GaInPt₆Ba₂ (R3̄m) | r2SCAN | interband ε2 at 0.5 eV 49 | interband ε2 at 0.75 eV 34 | interband ε2 at 1 eV 37 | interband ε2 at 1.25 eV 27 | interband ε2 at 1.5 eV 27 | interband ε2 at 2 eV 15
Ag₃Na₄Br₈ (C2/m) | r2SCAN+rVV10 | saturation magnetisation μ_0M_s 0.009 T | P(EF) -38 %
NiPbNa₂Cl₆ (R3) | HSE06 | computed Eg (direct) 3.78 eV | computed SOC-corrected band gap 3.68 eV
Pt₂Co (I4/mmm) | r2SCAN | shear modulus 98.9 GPa | Young's modulus 261 GPa | Poisson's ratio ν 0.32 | density 17.7 g cm⁻³ | modulus of hydrostatic compression 239 GPa | A^U 0.67
LiBiMnCl6 (P-31c) | r2SCAN+U+rVV10 | magnitude of the Mn spin magnetic moment with spin-orbit coupling 4.49 μB
Ni₉Mg₂Ba (R3̄m) | r2SCAN | NN Ni–Ni separation 2.38 Å | shortest Mg–Ni bond length 2.78 Å | shortest Ba–Ni bond length 2.84 Å
CaAl6(SO4)4(OH)12 (R-3m) | r2SCAN+rVV10 | slope of Eg versus pressure 73.2 meV/GPa | computed slope of Eg versus the natural logarithm of volume -4.70 eV | modulus of hydrostatic compression 64.2 GPa
InPt₆Ba₂Ge (C2/m) | r2SCAN | interband ε2 at 0.5 eV 51 | interband ε2 at 0.75 eV 31 | interband ε2 at 1 eV 22 | interband ε2 at 1.25 eV 22 | interband ε2 at 1.5 eV 20 | interband ε2 at 2 eV 20
Zn₂FeZr₆ (P6̄2m) | r2SCAN | atomic volume 19.8 Å^3/atom
ZnLaBa₂ (P4mm) | r2SCAN | computed band gap 0.00 eV
MnAg₂RbBr₈ (P1̄) | HSE06 | max abs(m) in Mn atomic spheres 4.50 μB | max abs(m) in Ag atomic spheres 0.19 μB
Co₄TaYB₄ (P4/mmm) | r2SCAN | average imaginary part of the interband relative permittivity (800–2500 nm) 29
BaPtP (P21/c) | r2SCAN+rVV10 (remark: metallic, and in good metals electrons carry most of the heat) | K/μ 2.39 | longitudinal wave speed cL 3.80 km s⁻¹ | transverse sound velocity 1.97 km s⁻¹ | mean acoustic wave velocity 2.21 km s⁻¹ | characteristic Debye temperature Θ 225 K | minimal lattice thermal conductivity (k_min) 0.51 W m⁻¹ K⁻¹ [observed: BaPtP (cubic LaIrSi-type, P213): Debye temperature = 227 K (ceramic, calorimetric, heat capacity)]
CoS₂O₆F₂ (P3̄) | r2SCAN+U+rVV10 | Bader volume averaged over Co sites 9.0 Å^3 | Bader volume averaged over S sites 3.6 Å^3 | Bader volume averaged over O sites 15.1 Å^3 | Bader volume averaged over F sites 14.7 Å^3
W2TeSe3 (P3m1) | HSE06 | computed Eg (direct) 1.47 eV | computed SOC-corrected band gap 1.18 eV | computed direct gap Eg,dir with spin-orbit coupling included 1.18 eV
Cu₈Ge₂As (Immm) | r2SCAN | ε1 at 633 nm -0.14 | imaginary relative permittivity (2nk) at 633 nm 9.0
NbYC₂ (Pnma) | r2SCAN | interband ε2 at 0.5 eV 29 | interband ε2 at 0.75 eV 21 | interband ε2 at 1 eV 18 | interband ε2 at 1.25 eV 19 | interband ε2 at 1.5 eV 16 | interband ε2 at 2 eV 16
Al₃Ag₄ (Cm) | r2SCAN | colour parameter L* 89 | color coordinate a* 1 | CIELAB b* (+ yellow, − blue) 2 | metric chroma C*ab 2
Rh₂Nb₆Ta (C2/m) | r2SCAN | ε1 at 633 nm -16 | imaginary relative permittivity (2nk) at 633 nm 32
RhGaInS₄ (Imma) | r2SCAN | mean net atomic charge of In from Bader analysis 1.44 e | mean net atomic charge of Ga from Bader analysis 1.13 e | mean net atomic charge of Rh from Bader analysis 0.56 e | mean net atomic charge of S from Bader analysis -0.78 e
Zn₃Rh₄V (Pmmm) | r2SCAN | elastic modulus c44 54.9 GPa | elastic modulus c55 110 GPa | elastic modulus c66 104 GPa
Ba2AuGa4Ge3 (P-4m2) | r2SCAN | density 7.02 g cm⁻³
ZnBa₄O (Cmcm) | r2SCAN | atomic volume 44.9 Å^3/atom
AuHf₂ScN (P4/mmm) | r2SCAN | interband ε2 at 3 eV 15 | interband ε2 at 5 eV 7.4
SrOsO3 (Pnma) | r2SCAN | E_f -1.94 eV atom⁻¹
NpRhKS₃ (Cmcm) | r2SCAN shifted to the HSE06 gap | computed absorption onset energy minus bandgap 0.22 eV | photon energy at which the direct absorption coefficient reaches 10 μm⁻¹ 1.18 eV | 589 nm absorption coefficient due to k-conserving transitions 53 per μm | theoretical maximum power conversion efficiency of a 0.5 μm thick solar cell from direct absorption 25.1 %
TiMg₂Y₃S₈ (R3̄m) | r2SCAN shifted to the HSE06 gap | refractive index for 589 nm light polarised normal to the c axis 2.35 | nc(589 nm) 2.51
PuBr₃·6H₂O (P2/c) | r2SCAN+rVV10 | local magnetic moment on Pu 4.50 μB
Pt₄PdFe (P4/mmm) | r2SCAN | E_f -0.16 eV atom⁻¹
A-type La₂O₃ | HSE06 | computed Eg (direct) 5.42 eV | computed SOC-corrected band gap 5.27 eV [observed: band gap = 5.4 eV (single crystal, optical absorption edge); La2O3 (C-form, Ia-3): optical gap = 5.6 eV (film, onset of strong absorption, UV absorption edge)]
LiFeP3O9 (P212121) | r2SCAN+U | hole effective mass along [010] 35 m0
Mo₃WTe₂Se₄S₂ (P3m1) | r2SCAN+rVV10 | mean net atomic charge of W from Bader analysis 0.65 e | mean net atomic charge of Mo from Bader analysis 1.16 e | mean net atomic charge of Te from Bader analysis -0.30 e | mean net atomic charge of Se from Bader analysis -0.54 e | mean net atomic charge of S from Bader analysis -0.70 e